DFT results

Calculations on K3 Mn6 O13 [C2/m] with DFT-r2SCAN yield a magnetization M of 0.86 μB per atom.
With HSEsol, we obtain for a sheet of SnGeTe2 a computed direct band gap of 1.007 eV.
With vdW-DF-C09, we obtain for WMoSe2Te2 [P-6m2] a volume of 22.4 A^3/atom.
Calculations on Cr1 N8 Ta7 [P-3m1] with SevenNet-l3i5 (machine-learned potential) yield a volume of 10.7 A^3/atom.
With PET-OMat-S (machine-learned potential), we obtain for Au1 Pd3 Sn2 [P-3m1] (-1% strain applied along the [1-100] axis) a volume of 17.8 A^3/atom.
With DFT-r2SCAN, we obtain for C8 Si7 Sn1 [P3m1] an electron band mass of 0.37 m_0.
With DFT-PBEsol, we obtain for paraelectric LiNbO3 (at 5 GPa) an electron band mass of 0.59 m_0.
With DFT-PBE, we obtain for Hg1 O7 Zn6 [C2/m] (remark: doubtful) a DOS within ~0.4 eV of E_F of 0.037 states/eV per atom.
With DFT-PBEsol, we obtain for ω-Ti (remark: doubtful: the average over energy may be far from the value at the Fermi level itself, and can even change the other way) a DOS within ~0.2 eV of E_F of 0.968 states/eV per atom.
Calculations on spinel MgCr2O4 (-0.8% strain applied along the [111] axis) with DFT-PBEsol (remark: not the ground state) yield a unit-cell parameter a of 8.320 angstrom, a density of 4.436 g/cc, a mean distance to the closest neighbouring atom of 1.975 angstrom, a minimum distance from Mg to its nearest neighbors of 1.967 angstrom, a maximum first-shell bond length around magnesium of 1.974 angstrom and a mean transverse normal strain of 0.227 %. Measurements on unstrained MgCr2O4 (spinel, Fd-3m) find a = 8.305 Å and a density of 4.4 g/cm³.
Calculations on O2 Sn1 Zn1 [P3m1] with DFT-PBEsol (remark: doubtful) yield a volume of 14.8 A^3/atom.
With DFT (LDA), we obtain for Bi3 Ge1 Sb1 Te7 [P3m1] (+2.4% uniaxial deformation along [11-20], cell otherwise fixed) (remark: doubtful: the gap is so narrow that the bands may be inverted) a hole conductivity effective mass (directional harmonic mean) of 0.071 m_0.
With DFT (LDA), we obtain for C4 Nb1 Ti3 [R-3m] ((0001) plane strained biaxially by +2%) a lattice strain perpendicular to the (0001) planes of -1.235 %.
Calculations on Mg2PBr [R3m] with GW (G0W0@PBE) yield a computed band gap E_g of 1.36 eV.
Calculations on Al1 P2 Y1 [P3m1] (lattice fixed to that of InAlP2) with HSE03 yield a computed direct band gap of 2.109 eV.
With DFT-PBE, we obtain for CsCl-type NiGa a volume of 12.4 A^3/atom. Experimentally, it has a volume of 12.09 Å³/atom (diffraction).